Calculated properties

HSE06 gives Sn2GeC9 (P3m1) an average volume per atom of 10 Å³ per atom.

PET-OMat-S (machine-learned potential) predicts that barium iron tantalate (Ba2FeTaO6) (Fm-3m) (remark: not the ground state) has an average volume per atom of 14 Å³ per atom.

PET-MAD-S 1.6 (machine-learned potential) predicts that B3N2P (I-4m2) has an average volume per atom of 8 Å³ per atom.

r2SCAN predicts that LaO2 (Amm2) has an average volume per atom of 15 Å³ per atom.

PET-OMAD-S (machine-learned potential) predicts that Nb3Mo3Al2 (R32) has an average volume per atom of 16 Å³ per atom.

r2SCAN+D4 gives CsCaP (P4/nmm) ((001) biaxial strain, ε = -1%) an average volume per atom of 34 Å³ per atom.

When WIr3 (P63/mmc) is measured, the volume is 14.35 Å³/atom (diffraction). PBEsol gives D019 WIr3 an average volume per atom of 14 Å³ per atom.

HSE06 gives ilmenite zinc tin trioxide (+2.4% [0001] uniaxial strain) an average volume per atom of 12 Å³ per atom.